Simulation summary

Crystal; Symmetry; experiment; Functional; Result
Ca3SbP; Pm-3m; -; AFQMC on the volume (with the RPA's size correction); "bulk modulus by AFQMC 41.2 GPa; volume by AFQMC 30.95 Å³ per atom; correction by AFQMC to the volume 0.8 %"
Bi2Mg2Ba; P-3m1; volume 33.63 Å³/atom (diffraction); AFQMC on the volume (with the RPA's size correction); "bulk modulus by AFQMC 35.5 GPa; volume by AFQMC 33.44 Å³ per atom; correction by AFQMC to the volume -2.5 %"
BeTe; F-43m; bulk modulus 66.8 GPa (zinc blende (B3), powder, 300 K); AFQMC on the volume (with the RPA's size correction); "bulk modulus by AFQMC 61.4 GPa; volume by AFQMC 22.30 Å³ per atom; correction by AFQMC to the volume -1.5 %"
Ag3SeO4F; P-43m; -; AFQMC on the volume (with the RPA's size correction); "bulk modulus by AFQMC 69.7 GPa; volume by AFQMC 14.81 Å³ per atom; correction by AFQMC to the volume 0.4 %"
SnTiO4; Cmmm; -; AFQMC on the volume (with the RPA's size correction); "bulk modulus by AFQMC 219.6 GPa; volume by AFQMC 11.16 Å³ per atom; correction by AFQMC to the volume -0.8 %"
cubic antiperovskite BiCa3N; -; volume 23.36 Å³/atom (diffraction); AFQMC on the volume (with the RPA's size correction); "bulk modulus by AFQMC 60.8 GPa; volume by AFQMC 23.31 Å³ per atom; correction by AFQMC to the volume 0.0 %"
wolframite-type WMgO4; P2/c; bulk modulus 160 GPa (wolframite, powder, high-pressure x-ray diffraction), volume 11.00 Å³/atom (diffraction); AFQMC on the volume (with the RPA's size correction); "bulk modulus by AFQMC 135.4 GPa; volume by AFQMC 10.89 Å³ per atom; correction by AFQMC to the volume -0.4 %"
CeK2Te3O12; R-3m; -; AFQMC on the volume (with the RPA's size correction and r2SCAN's curve); "bulk modulus by AFQMC 91.4 GPa; volume by AFQMC 15.86 Å³ per atom"
MgNaAs; F-43m; MgNaAs (P4/nmm): volume 23.18 Å³/atom (diffraction); AFQMC on the volume (with the RPA's size correction); "bulk modulus by AFQMC 45.6 GPa; volume by AFQMC 22.87 Å³ per atom; correction by AFQMC to the volume 0.2 %"
Na2MgGeTe4; I-42m; -; AFQMC on the volume (with the RPA's size correction); "bulk modulus by AFQMC 22.8 GPa; volume by AFQMC 29.34 Å³ per atom; correction by AFQMC to the volume -2.5 %"
Ca3SbN; Pm-3m; volume 22.87 Å³/atom (diffraction); AFQMC on the volume (with the RPA's size correction); "bulk modulus by AFQMC 60.6 GPa; volume by AFQMC 22.81 Å³ per atom; correction by AFQMC to the volume 0.2 %"
n = 2 Ruddlesden–Popper Ti2Sr3O7; -; volume 12.92 Å³/atom (diffraction); AFQMC on the volume (with the RPA's size correction); "bulk modulus by AFQMC 144.4 GPa; volume by AFQMC 12.83 Å³ per atom; correction by AFQMC to the volume -0.6 %"
CdMgO2; R-3m; -; AFQMC on the volume (with the RPA's size correction); "bulk modulus by AFQMC 155.3 GPa; volume by AFQMC 11.15 Å³ per atom; correction by AFQMC to the volume -0.3 %"
chalcopyrite-type LiPN2; -; volume 9.31 Å³/atom (diffraction); AFQMC on the volume (with the RPA's size correction); "bulk modulus by AFQMC 151.1 GPa; volume by AFQMC 9.25 Å³ per atom; correction by AFQMC to the volume -0.4 %"
defect chalcopyrite Ga2ZnSe4; -; Ga2ZnSe4 (defect stannite, I-42m): bulk modulus 47 GPa (powder, 300 K, high-pressure X-ray diffraction); AFQMC on the volume (with the RPA's size correction); "bulk modulus by AFQMC 47.6 GPa; volume by AFQMC 23.68 Å³ per atom; correction by AFQMC to the volume -2.2 %"
MgB2O4; C2/c; -; AFQMC on the volume (with the RPA's size correction); "bulk modulus by AFQMC 155.4 GPa; volume by AFQMC 7.81 Å³ per atom; correction by AFQMC to the volume -0.1 %"
wurtzite AlN; -; bulk modulus 210.1 GPa (wurtzite, Brillouin scattering), volume 10.43 Å³/atom (diffraction); AFQMC on the volume (with the RPA's size correction); "bulk modulus by AFQMC 204.1 GPa; volume by AFQMC 10.52 Å³ per atom; correction by AFQMC to the volume 1.2 %"
Zn3Sr2As2O2; I4/mmm; -; AFQMC on the volume (with the RPA's size correction); "bulk modulus by AFQMC 69.8 GPa; volume by AFQMC 17.52 Å³ per atom; correction by AFQMC to the volume -0.2 %"